Simulation summary

crystal, symmetry, theory, cell volume per atom [Å3/atom], measured
Tl5Se3, "R-3m, rhombohedral", r2SCAN, 31.0, -
Nb5Ni4P4, "I4/m, tetragonal", r²SCAN+rVV10, 13.2, -
SrLaAgBr6, P-6, r2SCAN, 29.0, -
InSnSeCl, "Pmn21, orthorhombic", rev-vdW-DF2, 28.0, -
NiCoOF3, Cm, r²SCAN+U, 11.0, -
Mg3Pt3SnSb2, Imm2, r2SCAN, 20.8, -
LaMg2Si2, I4/mmm, r2SCAN, 21.7, -
rock-salt YbS, "Fm-3m, cubic", r2SCAN, 21.4, volume 22.87 Å³/atom (diffraction)
PtCu4Al2, I4/mmm, r2SCAN, 12.7, -
Li3Pd2Tl, "P4/mmm, tetragonal", PBE, 15.6, -
Ba2HfTiO6, "Fm-3m, cubic", PBEsol, 13.4, -
CsSbO2, C2/c, HSE06+D3, 22.6, -